Simulation summary

- CuO (space group P42/mmc), at 8 GPa: DFT-PBE volume 10.6 Å³/atom [measured: CuO (C2/c) at ambient pressure: volume 10.13 Å³/atom (diffraction)]
- Ge4S4Te3Se, sheet: DFT-HSE06 (remark: doubtful: this k-mesh is coarse for a metal) work function 4.69 eV
- FeNbO2S2 (space group Pm), at 8 GPa: PET-OMat-S (machine-learned potential) volume 13.5 Å³/atom
- CoRu2Si6 (space group Immm): DFT-PBE computed band gap 0.00 eV
- B2 TiRu (space group Pm-3m), under biaxial strain of -2.4% in the (001) plane, other dimensions fixed: DFT-PBE density of states within about 0.2 eV of the Fermi level 0.259 states/eV per atom, mean Fermi velocity 7.349 10⁵ m/s, energy relative to the unstrained cell 31.17 meV/atom, mean in-plane stress, positive in tension -14.21 GPa
- SrAuSi3 (space group I4mm), ε_biax = +2.25% in the (001) plane: PBE+D4 density of states within about 0.2 eV of the Fermi level 0.303 states/eV per atom, mean in-plane stress, positive in tension 2.996 GPa
- ordered Ga0.5Al0.5Sb (space group P3m1): SevenNet-0 (machine-learned potential) volume 30.2 Å³/atom
- MgCo2O3 (space group P3m1): DFT-HSE06 computed band gap 2.22 eV